Compound  Symmetry  System  Method  Remark  Result  measured
magnesium oxide  -  (001) facet, d_slab = 12.7 Å  DFT-r2SCAN  -  valence band maximum below the vacuum level 5.49 eV  MgO (Fm-3m): ionisation energy = 6.7 eV (MIES)
RuIrGeSi  P4mm, #99  -  SevenNet-0 (machine-learned potential)  doubtful: it relaxed to a cell whose proportions differ from the given one's by over 8%  average volume per atom 14.4 Å^3/atom  -
MgMnTe₂  P4̄m2, #115  Ga atom occupying a Mg lattice site (Ga_{Mg}), substituted fraction x = 1/8  DFT-PBE  -  unit-cell edge length a 4.525 Å; unit cell dimension c 6.366 Å; ⟨dNN⟩ (dopant site, 4-fold coordination) 2.809 Å; volumetric strain based on volume per atom -0.215 %  -
In2Al3As2Sb3  Cm  -  HSE06@PBE  -  computed largest gap near EF 1.167 eV; computed occupied-unoccupied gap 1.167 eV  -
NaCl-type yttrium arsenide  -  P atom occupying an As lattice site (P_{As}), substituted fraction x = 1/16  MACE-MPA-0 (machine-learned potential)  -  energy of substitution -0.11 eV  -
AlB₂P₃  P3m1, #156  (112̄0) facet, d_slab = 3.4 Å  PBE+D3  doubtful: it includes the strain energy of another functional's geometry  specific surface energy 0.84 J m-2  -
Ge2Si  Pmn21  -  DFT (LDA)  -  unit-cell edge length a 3.928 Å; unit cell dimension b 11.79 Å; unit cell dimension c 5.537 Å; crystal density 4.490 g/cm^3; average nearest-neighbour interatomic distance 2.392 Å; shortest distance between non-H atoms 2.382 Å  -
FeB-type titanium monosilicide  Pnma, #62  (010) facet, d_slab = 3.6 Å  DFT-PBEsol  -  specific surface energy 2.19 J m-2  -
Ni₇Ag  Fm3̄m, #225  -  SevenNet-l3i5 (machine-learned potential)  -  Voigt–Reuss–Hill shear modulus 68.25 GPa; aggregate Young's modulus Y (VRH) 184.0 GPa; c11 254.1 GPa; c12 176.1 GPa; c44 99.28 GPa; Poisson's ratio (Hill) 0.348  -
Al₂GaB₃N₃As₃  P6̄2m, #189  -  MACE-MPA-0+D3(BJ) (machine-learned potential)  doubtful: it relaxed to a cell whose proportions differ from the given one's by over 8%  formation energy per atom -0.12 eV/atom  -
ordered Ge₀.₅Si₂.₅N₄  Pm, #6  neutral N vacancy (V_{N}) (site 5 of 8), supercell size: 28 atoms  DFT-PBEsol  -  mean outward relaxation of the nearest neighbours around the defect -0.092 Å; largest displacement magnitude among host-lattice atoms 0.194 Å  -
SnBi₂Te₄  -  nanosheet  B3LYP  -  valence band maximum below the vacuum level 5.33 eV  -
Li5Cl3Br2  R-3m  -  DFT-PBE  -  me* 0.44 m_e  -
BaSrBi  Imm2, #44  (010) facet, d_slab = 10.6 Å  DFT-PBEsol  doubtful: it includes the strain energy of another functional's geometry  specific surface energy 0.43 J m-2  -
VRuN  I4̄m2, #119  (100) facet, d_slab = 4.0 Å  MACE-MPA-0 (machine-learned potential)  -  specific surface energy 1.40 J m-2  -
In2Ga4P3Sb3  Pmm2  Zn substituting for Ga (next to 4 Sb), 1 in 8  DFT-PBEsol  -  density of states within about 0.4 eV of the Fermi energy 0.112 states/eV per atom  -
chalcopyrite zinc germanium phosphide  I4̄2d, #122  neutral P vacancy (V_{P}), supercell size: 32 atoms  DFT-PBE  doubtful: the moment doesn't fit the electron count, so bands are partly filled on this k-mesh  M_tot per cell 0.562 μB; max. atomic spin moment ms 0.039 μB  -
ordered In₀.₈Ga₀.₂As  Imm2, #44  (100) facet, d_slab = 6.5 Å  SCAN  -  computed band gap 0.70 eV  In0.8Ga0.2As (alloy, zinc blende, F-43m): band gap = 0.56 eV (film, 77 K, photoluminescence)
Nb₂W₂MoS₁₀  Cm, #8  nanosheet, 1 ML  rVV10  -  cleavage energy Ecl 0.49 J m-2  -
Co₂NiSi₆  P3̄m1, #164  (101̄0) facet, d_slab = 13.2 Å  DFT-PBE  -  specific surface energy 1.82 J m-2  -
WSeTe  R3m  sheet, 1 layer  PET-MAD-S 1.6 (machine-learned potential)  doubtful: it includes the strain energy of another functional's geometry  formation energy per atom -0.30 eV/atom  -
L10 PdPt  -  (110) facet, d_slab = 17.5 Å  EAM (force field)  -  specific surface energy 2.01 J m-2  -
titanium dioxide  P6₂22, #180  (101̄1) facet, d_slab = 3.9 Å  DFT-PBE  doubtful: it includes the strain energy of another functional's geometry  specific surface energy 0.50 J m-2  TiO2 (rutile, P42/mnm): mean surface energy = 2.2 J/m² (anhydrous surface)
BaCP₂  R3̄m, #166  (101̄0) facet, d_slab = 9.0 Å  DFT (LDA)  -  valence band maximum below the vacuum level 4.67 eV  -